PBEsol gives ordered Cd0.2Hg0.6Mg0.2Te (R3m, #160) (1.5 GPa) a mean atomic volume of 33.1 A^3/atom. PET-MAD-S 1.6 (machine-learned potential) gives VMo3Au2 (P1) a lowest optical phonon frequency at Γ (imaginary shown as negative) of 43.17 cm⁻¹. PBEsol gives Sr6AsP2At3 (C2/m, #12) (remark: doubtful) a conduction-band effective mass of 0.42 m₀. PET-OMat-S+D3(BJ) (machine-learned potential) gives Ga8Te5Se3 (Pm) (Pm order with 36% unlike pairs) a Hill shear modulus of 16.63 GPa, an isotropic Young's modulus in the Voigt–Reuss–Hill (VRH) scheme of 41.51 GPa and a Poisson's ratio (Voigt–Reuss–Hill average) of 0.248. optB88-vdW gives C20H17ClN2O4 (P1, #1) (2 GPa) (remark: doubtful) a harmonic average of the effective mass of holes over crystal directions of 3.029 m₀. r2SCAN+D3(BJ) gives C50H56F4N4O2 (P-1, #2) (remark: doubtful: it includes the strain energy of another functional's geometry) a ΔHf of -0.16 eV atom⁻¹. LDA predicts that rock-salt AlP (Fm-3m) has an electronic DOS in a window of about ±0.2 eV centered on the Fermi energy of 0.342 states/eV per atom and an average electron speed at the Fermi level of 6.644 10⁵ m/s. r2SCAN gives Ga2CuPt4La (C2/m, #12) (-0.75% (001) biaxial strain) a cell parameter a of 7.319 Å, a lattice parameter b of 4.222 Å, a unit-cell parameter c of 9.304 Å, a theoretical density of 13.44 g cm⁻³, a mean nearest-neighbor separation of 2.621 Å and a min. La–1NN distance of 3.114 Å. LAK gives W6NiGa (Pm-3) a calculated bandgap of 0.00 eV. rSCAN predicts that NbRb2Br6 (Fm-3m, #225) has an electronic DOS in a window of about ±0.2 eV centered on the Fermi energy of 1.108 states/eV per atom. r2SCAN gives ordered Cs1.5Na1.5Sb (P3m1, #156) a mean atomic volume of 44.0 A^3/atom. PBEsol+U gives Sn2NiMgO6 (R3, #146) (spin-unpolarized) a total energy relative to the FM-initialised calculation of 2494 meV per Ni atom. r2SCAN+SOC gives InGeTe2 (P4/mmm, #123) an electronic DOS in a window of about ±0.2 eV centered on the Fermi energy of 0.477 states/eV per atom. HISS gives ordered Hf0.5Zr0.5B2 (P6/mmm, #191) (-1% (10-10) biaxial strain) a mean atomic volume of 9.8 A^3/atom. BEEF-vdW predicts that C4H20Cl6Ir2O6 (P-1) (+1.5% uniaxial strain along [100]) has a calculated bandgap of 2.15 eV. PBEsol gives NaAuO2 (Cmcm) (+1% uniaxial strain along [010]) a longest Au–neighbour distance in the first coordination sphere of 2.008 Å and a mean lateral strain ε_lat of -0.362 %. LDA gives CaHgAs (P63/mmc) an electronic DOS in a window of about ±0.2 eV centered on the Fermi energy of 0.421 states/eV per atom. r2SCAN gives Al2LuLaO6 (P-3m1, #164) a mean atomic volume of 12.4 A^3/atom. PBEsol predicts that Sn2In3Ag3Co4 (R3m, #160) (remark: not the ground state) has an electronic DOS in a window of about ±0.4 eV centered on the Fermi energy of 0.981 states/eV per atom, an electron spin polarization in an energy window around EF of -17.89 % and a maximum spin magnetic moment on a single atom of 0.906 Bohr magnetons. HSE06 predicts that Fe6CAs2 (P-31m, #162) (10 GPa) (remark: doubtful: it relaxed to a cell whose proportions differ from the given one's by over 8%) has a net magnetization of 1.95 Bohr magnetons per atom. HSE03 gives MnCu4Te4 (I-42m, #121) a calculated bandgap of 0.00 eV. PET-OMat-S (machine-learned potential) predicts that Al2W3Ti2Ta (C2, #5) has a bulk modulus B of 177 GPa. SevenNet-0 (machine-learned potential) predicts that PtZn2O4 (Imma, #74) (Imma site ordering, fraction of unlike pairs = 62%) has an energy relative to the ordered Cmmm structure of 262.3 meV per atom. r2SCAN predicts that Na2NiSnO4 (P2/m) (spins up-up-down) has a net magnetization of 0.08 Bohr magnetons per atom. Experimentally, Mn3B4 (Immm) at ambient pressure has an ordered moment of 2.92 μB (powder, for Mn, Mn at 2(c) site, neutron diffraction). r2SCAN gives Mn3B4 (Immm) (at 4 GPa) an electronic DOS in a window of about ±0.2 eV centered on the Fermi energy of 0.284 states/eV per atom, an electron spin polarization in an energy window around EF of 3.60 % and a maximum spin magnetic moment on a single atom of 2.515 Bohr magnetons. LAK predicts that Ta5CoSi2 (P-4m2) (on the lattice of V5CoSi2) has an electronic DOS in a window of about ±0.2 eV centered on the Fermi energy of 0.432 states/eV per atom. HSE06 predicts that Cs2NiH4 (I4/mmm) has a calculated bandgap of 2.81 eV. In experiments on CdSe (P63mc), the volume is 28.05 Å³/atom (diffraction). optB88-vdW gives wurtzite CdSe a mean atomic volume of 30.0 A^3/atom. PBE gives SnZn2Co3 (P-3m1, #164) a ΔHf of 0.00 eV atom⁻¹. PBEsol gives orthorhombic OsB2 (Pmmn) a ΔHf of -0.23 eV atom⁻¹. LAK predicts that ZnAl2GeN4 (Pm) has a calculated smallest direct gap of 2.407 eV. WC predicts that ordered In0.375Ga0.625Sb0.625As0.375 (Pmm2, #25) (remark: doubtful: it includes the strain energy of another functional's geometry) has a ΔHf of -0.14 eV atom⁻¹.